Computed values

EAM (force field) run on Fe5PdNi6 (Cmmm) finished: cell volume per atom = 11.6 Å³ per atom
r2SCAN meta-GGA run on Zn5Te2SSe2 (P1), P1 order with 67% unlike pairs finished: cell volume per atom = 24.2 Å³ per atom
r2SCAN meta-GGA run on monoclinic TlNbO4 (P2/c) finished: cell volume per atom = 12.9 Å³ per atom
PET-OMat-S (machine-learned potential) run on orthorhombic ZrMnPt2 (Pmmm), (001) biaxial strain, ε = +0.5% (remark: not the ground state) finished: cell volume per atom = 16.1 Å³ per atom
DFT-LDA run on tetragonal NaGaS2 (I-42d) finished: cell volume per atom = 21.9 Å³ per atom
HSE06 hybrid DFT run on orthorhombic CuNi (Pmma) (remark: doubtful: a missing or small moment may come from starting with too little spin, or none) finished: cell volume per atom = 11.2 Å³ per atom
r2SCAN meta-GGA run on rhombohedral As2Te3 (arsenic telluride) (R-3c) finished: cell volume per atom = 30.5 Å³ per atom; vs expt.: As2Te3 (C2/m): volume 28.35 Å³/atom (300 K, diffraction)
WC run on orthorhombic tridymite (SiO2) (C2221), +2% uniaxial strain along [100] finished: cell volume per atom = 14.2 Å³ per atom; vs expt.: unstrained SiO2 (C2221): volume 15.08 Å³/atom (diffraction)
rigid-ion Morse (force field) run on monoclinic BaTi2O5 (barium dititanate) (C2/m), external pressure of 8 GPa finished: cell volume per atom = 12.6 Å³ per atom; vs expt.: BaTi2O5 (C2/m) at ambient pressure: volume 12.68 Å³/atom (diffraction)
DFT (PBEsol) run on trigonal Ti6CO2 (P-31m) finished: cell volume per atom = 12.1 Å³ per atom
rVV10 run on triclinic C9H8BrNS (P-1) (remark: doubtful: the cell's symmetry or starting geometry may have kept it from a lower structure) finished: cell volume per atom = 11.4 Å³ per atom
MACE-MPA-0 (machine-learned potential) run on monoclinic In4Al2NP5 (Pm) finished: cell volume per atom = 22.4 Å³ per atom